Q: What does PBE+D3 give for ordered Mg0.5Zn0.5Te (P3m1, #156)?
A: The calculated band gap is 1.44 eV.

Q: What does PBE0@PBE give for Be2RbBO3F2 (R32, #155) (ε_biax = -2.4% in the (0001) plane)?
A: The calculated band gap is 8.52 eV.
Measurements on unstrained Be2RbBO3F2 (R32) find an optical gap of 8.18 eV (UV absorption edge).

Task: estimate the DFT-HSE06 result for ZnTe (F-43m) (+3.6% biaxial strain in the (001) plane, other dimensions held).
Answer: calculated band gap 1.29 eV
Measurements on unstrained ZnTe (F-43m) find a band gap of 2.3 eV (300 K).

Task: estimate the GFN1-xTB (tight binding) result for ZrSi5N8 (I-4, #82).
Answer: calculated band gap 1.84 eV

Q: What does LDA+U give for cubic lead titanate (Pm-3m, #221)?
A: The calculated band gap is 2.01 eV.

Task: estimate the r2SCAN+rVV10 result for AuScH2F2 (R3m, #160) (at 4.5 GPa).
Answer: calculated band gap 0.00 eV

Q: What does DFT-PBEsol give for Cd2Ge2N3Cl3 (R3, #146)?
A: The calculated band gap is 1.08 eV.

Q: What does PBE+D3(BJ) give for ordered CdSe0.5S0.5 (P-4m2, #115) (under uniaxial strain of +1% in the [100] direction)?
A: The calculated band gap is 0.79 eV.

Q: What does PBE0@PBE give for h-magnesium oxide (P6_3/mmc, #194)?
A: The calculated band gap is 5.71 eV.
As measured, MgO (rock-salt, Fm-3m) has a band gap of 7.8 eV (approximate).

Q: What does HSE06@PBE give for niobium dioxide (I4_1/a, #88)?
A: The calculated band gap is 1.12 eV.
When NbO2 (distorted rutile, body-centred tetragonal, I41/a) is measured, the band gap is 0.85 eV (film, optical absorption).

Task: estimate the DFT-HSE06 result for a two-dimensional crystal of ZrSeTe (in the MoSeTe lattice).
Answer: calculated band gap 0.00 eV

Q: What does PBE0@PBE give for ZrSi2O6 (C222, #21) (under biaxial strain of +3.6% in the (001) plane, other dimensions fixed)?
A: The calculated band gap is 7.31 eV.